Simulation summary

Mg₄SeSTe₂ in I4̄ was studied in SCAN0, where its atomic volume equals 28 Å^3/atom.
Bi substituting for Se (site 2 of 5) in Ti2Sn3Se10 in P-1 (1 in 20) was studied in rVV10, where its electronic density of states near the Fermi level (within about 0.4 eV) equals 0.300 states/eV per atom.
The (110) surface of Ti5In4Al in P4/mmm (8.3 Å film) was studied in r2SCAN, where its electronic density of states near the Fermi level (within about 0.2 eV) equals 1.092 states/eV per atom.
The (100) surface of FeSb₂O₆ in P4₂/mnm (4.7 Å thick film) was studied in r2SCAN, where its work function φ equals 6.0 eV.
Within TM, Ba₂IrAgC in P4/mmm is found to have an electronic density of states near the Fermi level (within about 0.4 eV) of 0.459 states/eV per atom.
The (110) surface of SrLa₄Ag₅ in P4/mmm (5.3 Å thick film) was studied in HSE06 (remark: doubtful: the cells may differ in a second way, such as a distortion that only some of them made, so their differences needn't come from the stated change), where its work function φ equals 2.7 eV.
Within r2SCAN, I substituting for Te (site 1 of 2) in MgCu2SiSTe3 in Cm (1 in 12) is found to have a total spin moment ms of the cell of 1 μ_B and a maximum site-projected spin moment of 0.250 μ_B.
A neutral missing Se atom (next to 2 Cd and 2 Zn) in Cd₃ZnSe₄ in Amm2 (32-atom supercell) was studied in LDA, where its theoretical largest gap near EF equals 0.994 eV and its theoretical energy separation between the highest filled and lowest empty states equals 0.994 eV.
The (110) surface of K₃BP₂ in C2/c (12.3 Å thick film) was studied in HSE06, where its theoretical bandgap energy equals 1.9 eV.
A Cu dopant on a Co site in Co₂Al₃ in I4/mmm (1 of 10 replaced) was studied in SevenNet-l3i5 (machine-learned potential), where its substitution energy equals 1.1 eV.
A Sn dopant on an Al site in copper(I) tetrabromoaluminate in P4̄2c (1 of 4 replaced) was studied in r2SCAN, where its lattice constant c equals 10.65 Å, its ⟨d⟩ from the doped site to its 4 NNs equals 2.690 Å and its ΔV_atom/V_atom equals 3.351 %.
Nb₈Ru in I4/mmm was studied in r2SCAN, where its electronic density of states near the Fermi level (within about 0.4 eV) equals 0.966 states/eV per atom.
Within HSE06, Ag substituting for Si in Ti5Si3 in P63/mcm (1 in 12) is found to have a substitution energy of 3.4 eV.
A neutral N self-interstitial in KH₂N in P2₁2₁2 (32-atom supercell) was studied in r2SCAN, where its total spin moment ms of the cell equals 1 μ_B.
HfMoN in P4/nmm was studied in MACE-MPA-0 (machine-learned potential), where its isotropic shear modulus μ (Hill approximation) equals 129.2 GPa, its VRH-averaged elastic modulus E equals 339.0 GPa, its elastic stiffness constant C11 equals 476.9 GPa, its elastic stiffness constant C12 equals 192.8 GPa, its elastic stiffness constant C13 equals 209.0 GPa and its elastic stiffness constant C33 equals 530.2 GPa.
Within HSE06, an In dopant on a Ge site (next to 1 Ge, 3 Rh and 5 Y) in Y₃RhGe₃ in P1̄ (1 of 12 replaced) (remark: doubtful: it includes the strain energy of another functional's geometry) is found to have a substitution energy of 1.1 eV.
The (0001) surface of iron in R3̄m (3.9 Å thick film) was studied in BEEF-vdW, where its surface energy σ equals 2.8 J m⁻². As measured, Fe (bcc, Im-3m) has a mean surface energy of 2.1 J/m².
A B dopant on a Si site in Rb₂SiS₃ in C2/m (1 of 6 replaced) was studied in r2SCAN, where its theoretical energy separation between the highest filled and lowest empty states equals 1.012 eV.
A sheet of NbSn₃S₈ was studied in optPBE-vdW (remark: doubtful: the k-points may have missed a band edge, or a crossing of bands), where its E_vac − E_CBM equals 5.9 eV.
Within r2SCAN+rVV10, FeSi-type TcSi is found to have an electronic density of states near the Fermi level (within about 0.4 eV) of 0.659 states/eV per atom.
Within r2SCAN+SOC, vanadium monoboride in Pnma is found to have a heat of formation of -0.9 eV per atom. In the lab, VB (Cmcm) shows a formation enthalpy of -138.49 kJ/mol, or -0.71768 eV/atom (298 K).
Within r2SCAN, a Sb dopant on a Si site (site 2 of 2) in Ti₅Si₄ in P4₁2₁2 (1 of 16 replaced) is found to have an electronic density of states near the Fermi level (within about 0.4 eV) of 0.574 states/eV per atom.
Within r2SCAN+SOC, the (010) surface of Y₆Rh₅Cu in Cmmm (21.5 Å thick film) is found to have an electronic density of states near the Fermi level (within about 0.2 eV) of 0.522 states/eV per atom.
A neutral missing O atom (site 4 of 4) in Mn₃TeO₈ in P2 (pure-element reservoirs, 24-atom supercell) was studied in r2SCAN+rVV10 (remark: doubtful: it includes the strain energy of another functional's geometry), where its defect formation energy equals 3.1 eV.
The (001) surface of americium phosphide in Fm3̄m (16.8 Å thick film) was studied in PBEsol, where its work function φ equals 3.7 eV.
In substituting for Al (6-fold site) in Bi2Al4O9 in Pbam (1 in 8) was studied in HSE06, where its theoretical largest gap near EF equals 4.325 eV and its theoretical energy separation between the highest filled and lowest empty states equals 4.325 eV.
zinc telluride in R3̄m was studied in rVV10, where its theoretical lowest direct bandgap equals 0.640 eV. As measured, ZnTe (F-43m) has a band gap of 2.26 eV.
Within HSE06, a neutral H self-interstitial in beta-CaB₂H₈ in P4₂/m (pure-element reservoirs, 44-atom supercell) (remark: doubtful: it includes the strain energy of another functional's geometry) is found to have a defect formation energy of 3.3 eV.
The (010) surface of titanium orthosilicate in Cmmm (12.6 Å thick film) was studied in PBEsol, where its E_vac − E_CBM equals 6.6 eV.
The (101) surface of Nb₄GaSb₂ in I4/mcm (11.2 Å thick film) was studied in r2SCAN, where its work function φ equals 4.0 eV.
Within HSE06+D3(BJ), a sheet of GeAs2 in Pbam (1 layer) is found to have an electron effective mass of 0.21 m_0.
The (101̄0) surface of Ca₂Pd₆Ge₃ in P6̄2m (18.9 Å thick film) was studied in r2SCAN+SOC, where its work function φ equals 3.7 eV.